hexagonal Na2Be3S4 (P-6m2), +2.4% biaxial strain in (0001), no Poisson relaxation
functional: DFT (PBEsol)
lowest optical phonon at the zone centre (negative if imaginary): 71.26 cm⁻¹
mean electronic relative permittivity: 3.776
long-wavelength refractive index (mean over directions): 1.943
birefringence (extraordinary less ordinary index): -0.324

AgCrSSe (R3m)
functional: DFT (PBEsol)
largest spin moment on one atom: 2.821 μB

trigonal SnGe2SeTe2 (P3m1)
functional: DFT-LDA
volume: 25.7 Å³/atom

orthorhombic CrW3C2N2 (Fmm2)
functional: SevenNet-0 (machine-learned potential)
lowest optical phonon at the zone centre (negative if imaginary): 52.15 cm⁻¹

tetragonal MnCoPd3Cu3 (P-4m2)
functional: SCAN
density of states within about 0.2 eV of the Fermi level: 1.064 states/eV per atom
spin polarisation near the Fermi level: -73.50 %
largest spin moment on one atom: 4.184 μB

orthorhombic Ni3AgMg4 (Cmmm)
functional: DFT (PBEsol)
formation energy: -0.13 eV/atom

Ti2W2AlC3 (P3m1), +1% uniaxial strain along [0001]
functional: r2SCAN meta-GGA
density of states within about 0.4 eV of the Fermi level: 0.281 states/eV per atom
energy relative to the unstrained cell: 1.139 meV/atom
uniaxial stress, positive in tension: 3.235 GPa

tetragonal ordered W0.75Mo0.25S3 (P4)
functional: DFT (PBEsol)
formation energy: -0.36 eV/atom

cubic Co2P (Fm-3m)
functional: r2SCAN meta-GGA
lowest optical phonon at the zone centre (negative if imaginary): 314.7 cm⁻¹

cubic AlVO3 (Pm-3m)
functional: HSE06 hybrid DFT
magnetic moment: 0.40 μB/atom

hexagonal AlB2 (P6/mmm), +2.25% equibiaxial strain in (10-10)
functional: DFT (PBE)
remark: doubtful
density of states within about 0.2 eV of the Fermi level: 0.130 states/eV per atom

tetragonal CaCo2Ge2 (I4/mmm)
functional: AM05
density of states within about 0.2 eV of the Fermi level: 0.461 states/eV per atom

NbMoS3Se, two-dimensional structure, uniaxial strain of -0.75% parallel to the shortest primitive vector
functional: DFT (PBEsol)
density of states within about 0.2 eV of the Fermi level: 0.476 states/eV per atom

rhombohedral LaAlO3, in the YAlO3 lattice
functional: DFT (PBEsol)
calculated smallest direct gap: 3.743 eV
measured: unstrained LaAlO3 (R-3c): band gap 5.6 eV (single crystal, optical measurement)

hexagonal ordered W0.5Mo0.5SSe (P-6m2)
functional: DFT-LDA
hole mass (harmonic mean over directions): 0.750 m_e

monoclinic Ru3NiSi4 (Pm), -3.6% biaxial strain in (100), no Poisson relaxation
functional: DFT-LDA
calculated band gap: 0.00 eV